Formula, Symmetry, Case, Functional, Remark, Result, lab value
Ca3PBi, P-6m2, in the Sr3PBi lattice, DFT (PBE), -, mean nearest-neighbour distance 3.071 angstrom; d_avg (Ca site to first-shell neighbours) 2.970 angstrom, -
In2GaAl3N6, Cm, +0.75% biaxial strain in the (001) plane, DFT (PBE), -, distance from indium to the furthest atom in its first coordination sphere 2.197 angstrom; strain perpendicular to the (001) plane -0.568 %, -
Al3CuCo2W2, Pmmm, -, DFT (PBE), -, distance from tungsten to the furthest atom in its first coordination sphere 2.752 angstrom, -
ZrSnS4, -, two-dimensional structure, r2SCAN+rVV10, -, direction-averaged hole mass m_h (harmonic mean) 0.463 m_e, -
Al2Cr3TiC2, P3m1, "[1-100], [11-20] shear strain component = +3.38%", DFT (PBEsol), -, calculated electronic band gap 0.00 eV, -
AuAgHg2, Pmm2, -0.75% biaxial strain in the (001) plane, r2SCAN meta-GGA, -, total density of states (TDOS) at E_F 0.319 states/eV per atom, -
IrRu, R-3m, -, optB88-vdW, doubtful: it includes the strain energy of another functional's geometry, structural energy difference relative to the P4/mmm form 22.10 meV/atom, -
GaKSe2, I-42d, "(001) biaxial strain, ε_∥ = +2.4%, ε_⊥ = 0", r2SCAN meta-GGA, -, calculated electronic band gap 2.08 eV, -
NbAlPbLaO6, F-43m, -, r2SCAN meta-GGA, -, average volume per atom 12.1 Å3/atom, -
PbBr2, Pnma, +2% uniaxial strain along [100], rev-vdW-DF2, -, lattice parameter a 7.690 angstrom; lattice parameter b 4.437 angstrom; cell length c 12.95 angstrom; theoretical density 5.519 g/cc; mean nearest-neighbour distance 3.060 angstrom; minimum first-shell coordination distance d_min of Pb 3.060 angstrom, "unstrained PbBr2 (orthorhombic, Pnma): density = 6.69 g/cm³ (298 K)"
PbAs2S4, Pnma, under 2 GPa pressure, DFT (PBE), -, average volume per atom 21.8 Å3/atom, PbAs2S4 (Pnma) at ambient pressure: volume = 23.16 Å³/atom (diffraction)
Nb5MoC3N3, P3m1, +0.75% biaxial strain in the (0001) plane, r2SCAN meta-GGA, -, average volume per atom 10.9 Å3/atom, -